First-principles data

Task: estimate the r2SCAN meta-GGA result for Ruddlesden-Popper Ba2O4Zr.
Answer: calculated density 6.02 g cm⁻³, formation energy ΔEcp relative to the most competing phases -9 meV per atom and E_coh 6.38 eV per atom

Q: What does r2SCAN meta-GGA give for AcNi2 (P6/mmm)?
A: The ΔHf is -0.21 eV per atom.

Task: estimate the QSGW result for ordered ZnSe0.2S0.8 (I-4m2, No. 119).
Answer: Eg^dir (QSGW) 3.97 eV

Task: estimate the r2SCAN+U result for the (01-1) Li2Mn2O11Si4 surface (P-1, No. 2).
Answer: surface energy γ 0.98 J m⁻²

Q: What does a hydrogen-like model (on r2SCAN's band mass) give for a Sn_Bi center in BiGa2P (I-42d, No. 122) (remark: a hydrogen-like estimate)?
A: The defect acceptor level above the valence band edge is 0.01 eV and the deepest defect energy level (above the VBM or below the CBM, whichever is closer) is 0.01 eV.

Q: What does r2SCAN+rVV10 give for Na3Ag3W2O6F6 (R-3)?
A: The magnetization M is 0.00 μB/atom.

Task: estimate the r2SCAN meta-GGA result for rock-salt YBi (Fm-3m).
Answer: ΔHf -1.13 eV per atom
Measurements on it find a formation enthalpy of -44 kcal/mol (NaCl type).

Q: What does r2SCAN+rVV10 give for Cu15Ge8Mg8TaTe32 (I-4, No. 82) (remark: the magnetic order is undecided)?
A: The magnetization M is 0.00 μB/atom.

Task: estimate the the study of doping limits (r2SCAN+rVV10, against HSE06's band edges) result for BaCdGeTe4 (Ama2, No. 40).
Answer: EC − EF at the n-type doping limit -0.24 eV

Q: What does a learned potential (on structures that it relaxed and DFT didn't) give for Gd2HfO5 (Cmcm) (ion: Li, by: interstitial, directions: 1)?
A: The MLIP migration barrier of interstitial Li along the lowest-energy path is 0.80 eV.

Q: What does r2SCAN meta-GGA give for the (01-12) calcium orthotellurate surface (R-3, No. 148)?
A: The surface energy γ is 1.17 J m⁻².

Task: estimate the r2SCAN meta-GGA result for zircon (ZrSiO4).
Answer: optical dielectric constant calculated with r2SCAN 3.88
In the lab, it shows an electronic permittivity of 3.84 (zircon, above 10^12 Hz).

Task: estimate the r2SCAN meta-GGA result for As2MoO7 (P2_1/c, No. 14).
Answer: atomic volume 14.6 Å³/atom
Measurements on As2MoO7 (P21/c) find a volume of 14.08 Å³/atom (293 K, diffraction).

Task: estimate the r2SCAN+U result for O4SnV (Cmmm, No. 65).
Answer: calculated density 5.91 g cm⁻³ and formation energy ΔEcp relative to the most competing phases 27 meV per atom

Task: estimate the r2SCAN+U result for Co3Cu3O12Te2 (I2_13, No. 199).
Answer: K0 162 GPa

Q: What does r2SCAN meta-GGA give for Pd6ScSi4 (P-6m2, No. 187)?
A: The ΔE for the lowest-energy site swap of two unlike atoms is 2.18 eV.

Q: What does r2SCAN meta-GGA give for BeSi2Ti2 (C2/m, No. 12)?
A: The modulus of rigidity is 109 GPa and the modulus of elasticity in tension is 263 GPa.

Q: What does r2SCAN meta-GGA give for NbZn5 (Cmmm, No. 65)?
A: The modulus of rigidity is 65 GPa and the modulus of elasticity in tension is 164 GPa.

Q: What does HSE06+TS (on r2SCAN+rVV10's structures) give for Al2MgSe4 (R-3m, No. 166) (scheme: MBD-FI, parts: layers)?
A: The E_exf (HSE06+TS) is 19.8 meV Å⁻².

Q: What does HSE06 hybrid DFT give for KHoS2 (R-3m) (remark: 4f levels left out)?
A: The computed energy band gap is 3.27 eV.

Task: estimate the r2SCAN meta-GGA result for the (11-24) surface of SrPdAs (P63/mmc).
Answer: electron work function 3.65 eV

Q: What does HSE06 hybrid DFT give for Zn2TaN3 (P63mc)?
A: The computed energy band gap is 3.57 eV.
As measured, Zn2TaN3 (alloy, P63mc) has a band gap of 2.4 eV (film, UV-Vis absorption).

Q: What does r2SCANh give for La7O48Sb8Ti8Y (P312, No. 149)?
A: The atomic volume is 13.4 Å³/atom.

Task: estimate the r2SCAN meta-GGA result for the (010) wurtz-stannite Cu2MgSe4Si surface.
Answer: ionization potential 5.12 eV